How well do first-principles methods describe TiBr3 (P-1)?

Volume. Calculations give 28.05 Å³/atom with r²SCAN+rVV10, 26.55 Å³/atom with PBE+D3(BJ), 32.8 Å³/atom with PBE and 28.65 Å³/atom with r²SCAN+U+rVV10. Experiment gives 27.89 Å³/atom (diffraction).